Computed values

Q: What does rVV10 give for a two-dimensional crystal of MgCaP$_{2}$Se$_{6}$ (R3, #146) (N = 4 layers)?
A: The calculated band gap is 1.91 eV.

Task: estimate the HSE06+D3(BJ) result for a two-dimensional crystal of CuSe$_{2}$Cl (P2$_{1}$/c, #14) (N = 2 layers).
Answer: calculated band gap 1.60 eV
In experiments on bulk CuSe2Cl (P21/c), the optical gap is 1.6 eV (single crystal, 298 K, spectral reflectance).

Q: What does HSE12s give for a (0001) film of CrAl3 (about 9 Å thick, with In for the outermost Al)?
A: The calculated band gap is 0.00 eV.

Task: estimate the HSE06 result for CoAg3Cu2 (P3m1).
Answer: calculated band gap 0.00 eV

Q: What does HSE06 give for the (100) surface of PtGaSi (P4/nmm) (10.2 Å film)?
A: The calculated band gap is 0.00 eV.

Q: What does PBEsol+DMFT give for the (1 0 0) surface of perovskite CoNaF$_{3}$ (11.2 Å thick) (remark: not the ground state)?
A: The calculated band gap is 5.37 eV.

Q: What does GLLB-SC give for a two-dimensional crystal of Pb$_{2}$CaBr$_{6}$ (C2/m, #12) (N = 2 layers)?
A: The calculated band gap is 5.45 eV.

Q: What does HSE06 give for the (1 1 0) surface of AgLaCaTe$_{3}$ (P2$_{1}$/m, #11) (7.7 Å thick)?
A: The calculated band gap is 1.72 eV.

Task: estimate the MS-B86bl result for a two-dimensional crystal of Pd$_{2}$S$_{3}$ (Pmmn, #59) (1L).
Answer: calculated band gap 0.60 eV

Task: estimate the HSE06 result for the (11-20) surface of FrZnBi (P-6m2) (4.7 Å film).
Answer: calculated band gap 1.38 eV

Q: What does SCAN+rVV10 give for the (11-20) surface of LiBaAlF6 (P312) (10.3 Å film)?
A: The calculated band gap is 6.84 eV.

Task: estimate the HSE12s result for the (0 1 0) surface of TlCs$_{2}$As (P2$_{1}$/m, #11) (9.9 Å thick).
Answer: calculated band gap 0.88 eV

Q: What does PBEsol give for the (101) surface of YbPb (P4/mmm) (5.5 Å film)?
A: The calculated band gap is 0.00 eV.

Q: What does r2SCAN give for the (1 0 0) surface of Nb$_{8}$Ta (I4/mmm, #139) (9.8 Å thick)?
A: The calculated band gap is 0.00 eV.

Task: estimate the DD-RSH-CAM result for AlFeKH$_{6}$ (C2, #5).
Answer: calculated band gap 5.12 eV

Task: estimate the r2SCAN result for the (11-20) surface of LiO (P-6m2) (7.8 Å film).
Answer: calculated band gap 1.78 eV
Measurements on bulk LiO (P63/mmc) find an optical gap of 3.0 eV (powder, 295 K, UV/Vis diffuse reflectance).